{"compound": "Ru2CoNiSi8", "space_group": "R3m, no. 160", "method": "MACE-MPA-0 (machine-learned potential)", "remark": "without LO-TO splitting", "highest phonon wavenumber at q = 0 (without LO–TO splitting) [cm⁻¹]": 359}
{"compound": "Cs2YAgF6", "space_group": "Fm-3m, no. 225", "system": "+4.5% biaxial (110) strain at constant perpendicular cell length", "method": "PBE", "remark": "without LO-TO splitting", "highest phonon wavenumber at q = 0 (without LO–TO splitting) [cm⁻¹]": 429}
{"compound": "GaP", "space_group": "R-3m", "system": "-1% biaxial strain in the (11-20) plane", "method": "r2SCAN", "remark": "without LO-TO splitting", "highest phonon wavenumber at q = 0 (without LO–TO splitting) [cm⁻¹]": 477, "expt.": "unstrained GaP (zinc blende, F-43m): highest zone-centre phonon = 367.3 cm⁻¹ (300 K, Raman scattering)"}
{"compound": "LuNbO2Se2", "space_group": "P-4m2", "method": "MACE-MPA-0 (machine-learned potential)", "remark": "without LO-TO splitting", "highest phonon wavenumber at q = 0 (without LO–TO splitting) [cm⁻¹]": 452}
{"compound": "K5Sr2Bi3", "space_group": "I4/mmm, no. 139", "method": "PET-OMat-S (machine-learned potential)", "remark": "without LO-TO splitting", "highest phonon wavenumber at q = 0 (without LO–TO splitting) [cm⁻¹]": 121}
{"compound": "wurtzite GaN", "system": "uniaxially strained by +1.5% along [11-20]", "method": "PBEsol", "remark": "without LO-TO splitting", "highest phonon wavenumber at q = 0 (without LO–TO splitting) [cm⁻¹]": 674, "expt.": "unstrained GaN (P63mc): highest zone-centre phonon = 692 cm⁻¹ (300 K, inelastic x-ray scattering)"}
{"compound": "Na3AgO", "space_group": "Pm-3m, no. 221", "method": "r2SCAN", "remark": "doubtful: the result may have an error that comes from the set-up or the analysis; without LO-TO splitting", "highest phonon wavenumber at q = 0 (without LO–TO splitting) [cm⁻¹]": 374}
{"compound": "Ti2WMoAl12", "space_group": "P4/mmm, no. 123", "method": "EAM (force field)", "remark": "doubtful: it relaxed to a cell whose proportions differ from the given one's by over 8%; without LO-TO splitting", "highest phonon wavenumber at q = 0 (without LO–TO splitting) [cm⁻¹]": 283}
{"compound": "HfSe", "space_group": "P-6m2, no. 187", "method": "r2SCAN", "remark": "without LO-TO splitting", "highest phonon wavenumber at q = 0 (without LO–TO splitting) [cm⁻¹]": 216}
{"compound": "Al2B3N4P", "space_group": "Imm2, no. 44", "method": "MACE-MPA-0+D3(BJ) (machine-learned potential)", "remark": "without LO-TO splitting", "highest phonon wavenumber at q = 0 (without LO–TO splitting) [cm⁻¹]": 913}
{"compound": "CdHgSe2", "space_group": "P3m1, no. 156", "system": "-4.5% biaxial (11-20) strain at constant perpendicular cell length", "method": "PBE+D3", "remark": "without LO-TO splitting", "highest phonon wavenumber at q = 0 (without LO–TO splitting) [cm⁻¹]": 216}
{"compound": "trigonal Te", "system": "uniaxially strained by -0.8% along [11-20]", "method": "PBE+D3(BJ)", "remark": "without LO-TO splitting", "highest phonon wavenumber at q = 0 (without LO–TO splitting) [cm⁻¹]": 127, "expt.": "unstrained Te (crystalline tellurium (helical chains), P3121): highest zone-centre phonon = 144 cm⁻¹ (Raman spectroscopy)"}
{"compound": "BiGaO3", "space_group": "R-3, no. 148", "method": "revPBE", "remark": "doubtful: it relaxed to a cell whose proportions differ from the given one's by over 8%; without LO-TO splitting", "highest phonon wavenumber at q = 0 (without LO–TO splitting) [cm⁻¹]": 608}
{"compound": "B2 NiSi", "space_group": "Pm-3m, no. 221", "method": "PBE", "remark": "without LO-TO splitting", "highest phonon wavenumber at q = 0 (without LO–TO splitting) [cm⁻¹]": 215, "expt.": "NiSi (Pnma): highest zone-centre phonon = 398 cm⁻¹ (film, Raman scattering at room temperature)"}
{"compound": "PbAl2HfO6", "space_group": "P-3m1, no. 164", "method": "SevenNet-l3i5 (machine-learned potential)", "remark": "without LO-TO splitting", "highest phonon wavenumber at q = 0 (without LO–TO splitting) [cm⁻¹]": 831}
{"compound": "cubic antiperovskite Na3OCl", "system": "(001)-plane biaxial strain: -1%", "method": "r2SCAN", "remark": "without LO-TO splitting", "highest phonon wavenumber at q = 0 (without LO–TO splitting) [cm⁻¹]": 446}